crystal  symmetry  system  functional  remark  volume per atom [Å³/atom]  experiment
C4H5BrN2O  P-1  under an applied pressure of 4 GPa  DFT-LDA  -  9  C4H5BrN2O (P-1) at ambient pressure: volume = 11.53 Å³/atom (293 K, diffraction)
Mo2AuSe4  Fd-3m  -  r2SCAN+rVV10  not the ground state  23  -
TiNb2  Cmcm  under biaxial strain of +1% in the (100) plane  SevenNet-l3i5 (machine-learned potential)  -  18  -
MnRu4Pb3  I4/mmm  -  r²SCAN  -  17  -
C5H16N2O10P2  P-1  at 0.5 GPa  optPBE-vdW  -  9  C5H16N2O10P2 (P-1) at ambient pressure: volume = 8.76 Å³/atom (193 K, diffraction)
WRu3NiSi5  P4mm  -  r²SCAN  -  12  -
Li2TiF6  P42/mnm  -  GGA-PBEsol  -  11  volume = 10.64 Å³/atom (diffraction)
TaPt7  Fm-3m  -  PET-MAD-S 1.6 (machine-learned potential)  -  16  -
Mo2WMn6Si3  C2/m  -  SevenNet-l3i5 (machine-learned potential)  -  12  -
CaScIrPt  Amm2  -  MACE-MPA-0 (machine-learned potential)  doubtful: it relaxed to a cell whose proportions differ from the given one's by over 8%  20  -
TiSi  Cmmm  -  PET-OMat-S (machine-learned potential)  -  15  -
Nb5B6  Cmmm  under biaxial strain of +1% in the (001) plane  r²SCAN  -  11  -
FeCu7  I4/mmm  -  HSEsol  -  12  -
ordered Mg0.8Hg0.2Te  R-3m  under an applied pressure of 4 GPa  GGA-PBEsol  -  25  -
β-GaS  -  uniaxial [11-20] strain of +0.75%  r2SCAN+D3(BJ)  -  22  unstrained GaS (P63/mmc): volume = 21.57 Å³/atom (diffraction)
LuCu2Ni2In  P-4m2  -  r²SCAN  -  14  -
ordered Hg0.4Zn0.6Te  I-4m2  under biaxial strain of -3% in the (001) plane  GGA-PBEsol  -  30  -
MgZrPd2  Cmmm  under biaxial strain of +1.5% in the (100) plane  GGA-PBEsol  -  17  -
ordered HfTe0.25Se0.75  C2  -  GGA-PBEsol  -  20  -
Ni4S  P-42_1c  -  GGA-PBEsol  -  11  -
Hf4C3  R-3m  -  HSE  -  14  -
HfZrS3  C2/m  +2.4% uniaxial strain along [100]  GGA-PBEsol  -  20  -
Cu3In  Fm-3m  -  PET-MAD-S 1.6 (machine-learned potential)  -  14  -
Mo2VSi2  P4/mbm  -  r²SCAN  -  14  -